r2SCAN+rVV10 predicts that MoO2F (P3121) has a mean atomic volume of 14.2 Å3/atom. HSE06 hybrid DFT gives SiC (P4₂/mnm) a formation energy of -0.19 eV/atom. Measurements on SiC (phase not stated) find a formation enthalpy of -65.3 kJ/mol (298 K). r2SCAN meta-GGA gives SrLaAsS (F-43m) a mean atomic volume of 29.1 Å3/atom. DFT (PBEsol) gives the (112̄0) surface of Fe₄RuSi₅ (R3̄m) (spin-paired calculation) a WF of 5.03 eV. r2SCAN+rVV10 predicts that HgTe₂ (Pa3̄) (spin-paired calculation) has a formation energy of -0.01 eV/atom. r2SCAN+U predicts that Cu₄Ti₃O₈ (R3̄m) has an optical dielectric constant of 6.84, a lowest optical phonon frequency at Γ of -115 cm⁻¹ and a wavenumber of the highest vibrational mode at the Brillouin zone center with TO–LO splitting of 760 cm⁻¹. HSE06 hybrid DFT gives beta-Ge₃N₄ (P6₃/m) an ω_max(Γ) in HSE06 without LO-TO splitting of 932 cm⁻¹, an IR intensity of the strongest mode (HSE06) of 3913 km/mol per formula unit, a HSE06 total integrated infrared absorption intensity per unit volume of 84.24 km/mol per Å³, a relative contribution of the most intense peak to the total infrared intensity at the HSE06 level of 54 % and a strongest IR-active phonon frequency from the HSE06 hybrid functional of 772 cm⁻¹. When Ge3N4 (Fd-3m) is measured, the highest zone-centre phonon is 854 cm⁻¹ (polycrystal, Raman). r2SCAN+U predicts that Mn₂TiO₆ (Pnnm) has a formation energy of -2.32 eV/atom. HSE06 hybrid DFT predicts that Li₃Ti₄NbO₁₂ (R3) (temperature: 300) has a κ_L along c at room temperature (HSE06, phonon BTE) of 2.01 W/mK. HSE06, on the structure from r2SCAN, of the electrons alone, at long wavelengths predicts that GdB₃O₆ (P1̄) has a real part of the refractive index of 1.667 and a n_max − n_min of 0.134. HSE06 hybrid DFT predicts that BeB₄S₇ (C2) (temperature: 300) has a largest eigenvalue of the κ_l tensor at room temperature (HSE06 + BTE) of 51.04 W/mK, an isotopically pure mean κ_L at room temperature (HSE06, BTE) of 47.76 W/mK, a fraction of the scattering of heat-carrying phonons arising from four-phonon (4ph) processes in an HSE06 Boltzmann transport calculation at room temperature of 2.3 %, a HSE06 BTE mean free path Λ_50 at 50% thermal conductivity accumulation at room temperature of 193.3 nm, a HSE06 lattice thermal conductivity in the a direction at room temperature from the phonon BTE of 44.31 W/mK and a κ_ph,b (300 K, HSE06 BTE) of 44.85 W/mK. r2SCAN meta-GGA predicts that Hf₃ZrC₄ (Pm3̄m) has a total magnetic moment per atom of 0.00 Bohr magnetons per atom. r2SCAN meta-GGA predicts that Sr2Rh3Ir2B4 (F222) has a shear modulus G of 96 GPa and a tensile modulus of 244 GPa. r2SCAN meta-GGA gives Mg₂CdIn₆Ge₃P₁₂ (I222) a shear modulus G of 35 GPa and a tensile modulus of 91 GPa. DFT (PBEsol) predicts that ScPtH (P4/mmm) has a formation energy of -0.83 eV/atom. HSE06 hybrid DFT predicts that CdZn3Se2S2 (P-4m2) has a total magnetic moment per atom of 0.00 Bohr magnetons per atom.